{"formula": "triclinic CrC3O6", "sg": "No. 2", "xc": "r²SCAN+U+rVV10", "density ρ [g/cc]": 2.95, "formation energy with respect to competing phases [meV atom⁻¹]": 48, "density of states at the Fermi energy [per eV per atom]": 0.00}
{"formula": "CoNiAl3", "sg": "P3m1", "xc": "r2SCAN", "mean atomic volume [A^3/atom]": 13.4}
{"formula": "orthorhombic BaSrYCu4O8", "sg": "No. 38", "xc": "r2SCAN", "density ρ [g/cc]": 5.90, "formation energy with respect to competing phases [meV atom⁻¹]": 12, "cohesive energy Ec [eV per atom]": 4.98, "density of states at the Fermi energy [per eV per atom]": 0.16}
{"formula": "monoclinic BaTi3Ga5", "sg": "No. 11", "xc": "r2SCAN", "density ρ [g/cc]": 5.79, "formation energy with respect to competing phases [meV atom⁻¹]": 58, "cohesive energy Ec [eV per atom]": 3.85, "density of states at the Fermi energy [per eV per atom]": 0.60}
{"formula": "rhombohedral Fe6IrO12", "sg": "No. 148", "xc": "r2SCAN", "mean atomic volume [A^3/atom]": 10.1}
{"formula": "hexagonal ScZr6TiB16", "sg": "No. 191", "xc": "r2SCAN", "G-modulus [GPa]": 241, "elastic modulus (E) [GPa]": 541}
{"formula": "GaO", "sg": "Pbca", "xc": "r2SCAN", "ΔEf [eV per atom]": -1.77}
{"formula": "rhombohedral Ti15FeC15N", "sg": "No. 166", "xc": "r2SCAN", "maximum atomic magnetic moment μ_max [μ_B]": 2.31, "volume magnetization μ0M [T]": 0.00, "unsigned degree of spin polarisation at EF [%]": 0.00, "energy advantage of parallel spin alignment over the best alternative arrangement [meV per magnetic atom]": -15}
{"formula": "CrV3O7", "sg": "P-1", "xc": "r²SCAN+U", "density ρ [g/cc]": 4.75, "formation energy with respect to competing phases [meV atom⁻¹]": 12}
{"formula": "monoclinic VPO4·2H2O", "sg": "No. 14", "xc": "r²SCAN+U", "mean atomic volume [A^3/atom]": 9.4}
{"formula": "ZrMoO5", "sg": "P-1", "xc": "r²SCAN+rVV10", "density ρ [g/cc]": 4.65, "formation energy with respect to competing phases [meV atom⁻¹]": 78, "cohesive energy Ec [eV per atom]": 6.50}
{"formula": "trigonal NaMoGeP3", "sg": "No. 156", "xc": "HSE06", "calculated Eg [eV]": 0.59}
{"formula": "orthorhombic Cu2Mo2O5", "sg": "No. 25", "xc": "r2SCAN", "mean atomic volume [A^3/atom]": 12.8}
{"formula": "NaFe4Sb12", "sg": "Im-3", "experiment": "ordered moment 0.25 μB (for Fe)", "xc": "r2SCAN", "maximum atomic magnetic moment μ_max [μ_B]": 1.64, "volume magnetization μ0M [T]": 0.00, "unsigned degree of spin polarisation at EF [%]": 0.00, "energy advantage of parallel spin alignment over the best alternative arrangement [meV per magnetic atom]": -48}
{"formula": "orthorhombic Cr6Ga2GeCN2", "sg": "No. 63", "xc": "r2SCAN", "G-modulus [GPa]": 103, "elastic modulus (E) [GPa]": 252}
{"formula": "TiPt3Sb5", "sg": "P1", "xc": "r²SCAN+rVV10", "ΔEf [eV per atom]": -0.56}